Computed values

crystal  space group  case  measured  theory  result
PtNb2S6  C2/m  under 4.5 GPa pressure  -  r2SCAN+D3(BJ)  lattice constant a 11.21 Å; lattice constant b 3.228 Å; lattice constant c 9.629 Å; density 5.970 g/cm³; mean distance to the nearest neighbour 2.381 Å; shortest distance from Pt to its first shell of neighbours 2.311 Å
TiCo4Al3  P4/mmm  (110)-plane biaxial strain: +1.2%  -  DFT-r2SCAN  lattice constant a 5.660 Å; lattice constant c 2.957 Å; density 6.391 g/cm³; mean distance to the nearest neighbour 2.471 Å; shortest distance from Co to its first shell of neighbours 2.470 Å; longest distance from Co to its first shell of neighbours 2.505 Å
Na2CuSnCl6  R3  under 2 GPa pressure  -  DFT-r2SCAN  lattice constant a 6.631 Å; lattice constant c 17.78 Å; density 3.244 g/cm³; mean distance to the nearest neighbour 2.518 Å; shortest distance from Cu to its first shell of neighbours 2.426 Å; longest distance from Cu to its first shell of neighbours 2.482 Å
PICl6  P-421m  -  a = 9.26, c = 5.68 Å (tetragonal, single crystal, X-ray diffraction), density = 2.53 g/cm³ (tetragonal, single crystal, X-ray density from lattice constants, X-ray diffraction)  HSE06+D3  lattice constant a 9.660 Å; lattice constant c 5.658 Å; density 2.331 g/cm³; mean distance to the nearest neighbour 2.164 Å
NaCl-type YS  -  -  a = 5.466 Å, density = 4.83 g/cm³  DFT-r2SCAN  lattice constant a 5.524 Å; density 4.768 g/cm³; mean distance to the nearest neighbour 2.762 Å
C16H15  P-1  under 1 GPa pressure  C16H15 (P-1): a = 8.157, b = 8.816, c = 9.173 Å (single crystal, 100 K, single-crystal X-ray diffraction, on the paper's own axes)  r2SCAN+D3(BJ)  lattice constant a 8.071 Å; lattice constant b 8.096 Å; lattice constant c 8.734 Å; density 1.378 g/cm³; mean distance to the nearest neighbour 1.158 Å; shortest distance from C to its first shell of neighbours 1.082 Å
InGa6As6Sb  R3m  under 2 GPa pressure  -  DFT-r2SCAN  lattice constant a 4.060 Å; lattice constant c 69.80 Å; density 5.521 g/cm³; mean distance to the nearest neighbour 2.454 Å; shortest distance from As to its first shell of neighbours 2.422 Å; longest distance from As to its first shell of neighbours 2.615 Å
In7GaSb8  P-4m2  -0.8% uniaxial strain along [110]  -  DFT-r2SCAN  lattice constant a 4.592 Å; lattice constant c 26.09 Å; density 5.576 g/cm³; mean distance to the nearest neighbour 2.809 Å; shortest distance from Ga to its first shell of neighbours 2.715 Å; longest distance from Ga to its first shell of neighbours 2.715 Å